LDA+U run on Ba2FeF6 in I4/mmm, spins ferromagnetic finished: largest atomic spin magnetic moment = 3.817 μ_B; vs experiment: Ba2FeF6 (I4/mmm): ordered moment 3.46 μB (for Fe, 4.2 K)
SCAN+rVV10 run on CdMnSSe in Pmm2, No. 25, spins alternating (010) planes finished: largest atomic spin magnetic moment = 4.300 μ_B
GGA-PBEsol run on Hf5Co4Ge in P4/mmm, No. 123 (remark: doubtful) finished: largest atomic spin magnetic moment = 0.505 μ_B
HSE06 hybrid DFT run on gamma-MnS in P63mc, spins up-down-up-down finished: largest atomic spin magnetic moment = 4.447 μ_B; vs experiment: MnS (wurtzite, P63mc): ordered moment 5 μB (for Mn)
HSE06 hybrid DFT run on CoPtF6 in P-31c, No. 163 finished: largest atomic spin magnetic moment = 2.722 μ_B
WC run on Ba2MnTeO6 in Fm-3m, No. 225 finished: largest atomic spin magnetic moment = 4.066 μ_B; vs experiment: ordered moment 4.34 μB (for Mn, 2.1 K, neutron powder diffraction)
GGA-PBEsol run on SmHO2 in P21/m, No. 11 finished: largest atomic spin magnetic moment = 4.947 μ_B
DFT-LDA run on IrPt4Ag3 in P3m1 (remark: doubtful) finished: largest atomic spin magnetic moment = 0.001 μ_B
DFT-LDA run on CrB2 in Cmmm, spins up-down-up-down finished: largest atomic spin magnetic moment = 0.978 μ_B; vs experiment: CrB2 (hexagonal C32 (AlB2-type), P6/mmm): ordered moment 0.5 μB (single crystal, for Cr, neutron scattering)
HSE12s run on V2Pt2Se5Te3 in P3m1, spins ferromagnetic finished: largest atomic spin magnetic moment = 2.235 μ_B
vdW-DF2 run on Cs2MnI6 in Fm-3m finished: largest atomic spin magnetic moment = 3.339 μ_B
GGA-PBEsol run on BaNiTe2O8 in R-3, spins 120° spiral finished: largest atomic spin magnetic moment = 1.483 μ_B, total energy relative to the ferromagnetically initialised calculation = -1.959 meV per Ni atom
PBEsol+SOC run on MgNiC2O6 in R-3, No. 148 finished: largest atomic spin magnetic moment = 1.576 μ_B, largest orbital moment magnitude on any atom = 0.135 μ_B
DFT-LDA run on C4H12Br4FeP in F-43m, No. 216, -1% biaxial strain in the (001) plane finished: largest atomic spin magnetic moment = 3.566 μ_B
HSE06 hybrid DFT run on RbCo3O6 in C2/m, +2% biaxial strain in the (010) plane (remark: doubtful: the run may have ended in a false, metastable or unconverged electronic or spin state) finished: largest atomic spin magnetic moment = 1.045 μ_B
GGA-PBEsol run on Y2Mn3CoPb4 in P-4m2 (remark: not the ground state) finished: largest atomic spin magnetic moment = 3.255 μ_B
HSE06 hybrid DFT run on VPt2S6 in R-3, No. 148, spins alternating (0001) planes (remark: doubtful: the run may have ended in a false, metastable or unconverged electronic or spin state) finished: largest atomic spin magnetic moment = 1.708 μ_B
HSE06 hybrid DFT run on TiCr2NbO8 in C222, No. 21, on the lattice of TiV2NbO8 finished: largest atomic spin magnetic moment = 2.552 μ_B
HSE06 hybrid DFT run on Cu2NiO2 in C2/c, No. 15, spins up-up-down-down finished: largest atomic spin magnetic moment = 1.646 μ_B
BLYP run on Ti5Co in P4/mmm, No. 123 (remark: doubtful: the smearing may have much effect on the result) finished: largest atomic spin magnetic moment = 0.008 μ_B
WC run on CrAlF6 in P4/mmm, No. 123, spins up-up-down finished: largest atomic spin magnetic moment = 2.694 μ_B, relative energy (ferromagnetic start = 0) = -39.12 meV per Cr atom
DFT-LDA run on C12H11Cl3CoN6 in P-1, No. 2, at 1 GPa finished: largest atomic spin magnetic moment = 2.290 μ_B
HSE06 hybrid DFT run on Na2VS2F in C2/m, No. 12, at 16 GPa (remark: doubtful: it relaxed to a cell whose proportions differ from the given one's by over 8%) finished: largest atomic spin magnetic moment = 1.700 μ_B
HSE06 hybrid DFT run on Na2CoF2Cl2 in C2/m, No. 12, spins parallel finished: largest atomic spin magnetic moment = 2.708 μ_B